Simulation summary

Q: What does LDA give for SrSiO3 (space group Pm-3m) (-1.5% biaxial strain in the (001) plane)?
A: The volume per atom is 9.4 A^3/atom.
When unstrained SrSiO3 (C2/c) is measured, the volume is 14.92 Å³/atom (293 K, diffraction).

Q: What does PET-MAD-S 1.6 (machine-learned potential) give for Cs2AgAuS2 (space group P-6m2) (ordering with P-6m2 symmetry, 0% of pairs unlike)?
A: The volume per atom is 29.2 A^3/atom.

Task: estimate the GFN1-xTB (tight binding) result for karrooite (magnesium dititanate) (space group Cmcm).
Answer: volume per atom 9.9 A^3/atom
In experiments on it, the volume is 11.37 Å³/atom (diffraction).

Task: estimate the r2SCAN result for Y2Pd5Si2 (space group P4/mmm).
Answer: volume per atom 17.1 A^3/atom

Q: What does BEEF-vdW give for HfPdCu (space group I4mm)?
A: The volume per atom is 16.5 A^3/atom.

Task: estimate the r2SCAN result for Co2PtNi4 (space group Imm2).
Answer: volume per atom 11.4 A^3/atom

Task: estimate the LDA result for SrCu (space group P63/mmc).
Answer: volume per atom 28.5 A^3/atom

Q: What does HSE06 give for ScCu5Sb (space group P4/mmm)?
A: The volume per atom is 16.2 A^3/atom.

Task: estimate the HSEsol result for φ-AgIn2 (+0.5% axial strain in the [110] direction).
Answer: volume per atom 21.6 A^3/atom
Experiment gives unstrained AgIn2 (I4/mcm) a volume of 22.17 Å³/atom (diffraction).

Task: estimate the HSE06 result for Sc4RhAg3 (space group P4/mmm).
Answer: volume per atom 19.2 A^3/atom

Task: estimate the r2SCAN result for NbNiSi (space group Imm2).
Answer: volume per atom 13.4 A^3/atom

Task: estimate the PBEsol result for Ru3PdGa4 (space group R-3m).
Answer: volume per atom 13.6 A^3/atom

Q: What does PBEsol give for LiLa2RuO6 (space group P2_1/c)?
A: The volume per atom is 12.0 A^3/atom.
Experimentally, it has a volume of 12.20 Å³/atom (diffraction).

Task: estimate the SevenNet-l3i5 (machine-learned potential) result for YIrInGa4 (space group P4/mmm).
Answer: volume per atom 19.4 A^3/atom

Q: What does PBEsol give for TaNb4Ru5 (space group P2/m) (+1.6% uniaxial strain along [001])?
A: The volume per atom is 15.5 A^3/atom.

Task: estimate the r2SCAN result for MgGeAl2In2O8 (space group Cm).
Answer: volume per atom 11.4 A^3/atom

Task: estimate the PET-OMat-S (machine-learned potential) result for NiCdF6 (space group R-3) (+1% axial strain in the [0001] direction).
Answer: volume per atom 13.2 A^3/atom

Q: What does r2SCAN give for Cd2FeHgTe4 (space group Pmm2) (+0.75% axial strain in the [010] direction)?
A: The volume per atom is 33.5 A^3/atom.

Q: What does EAM (force field) give for Cu8AgAu (space group P2/m)?
A: The volume per atom is 13.2 A^3/atom.

Q: What does PBEsol give for In6AlSb7 (space group R3m) (+2% axial strain in the [0001] direction)?
A: The volume per atom is 34.2 A^3/atom.

Task: estimate the MACE-MPA-0 (machine-learned potential) result for NiCuPt (space group Imma) (pressurized to 4.5 GPa).
Answer: volume per atom 12.5 A^3/atom

Task: estimate the PET-OMat-S (machine-learned potential) result for LuNiZn4 (space group F-43m).
Answer: volume per atom 15.6 A^3/atom

Task: estimate the PBEsol result for BiMoN3 (space group Ama2) (+2% axial strain in the [100] direction).
Answer: volume per atom 15.4 A^3/atom

Task: estimate the PBE result for DyCr2Fe10 (space group Immm).
Answer: volume per atom 12.6 A^3/atom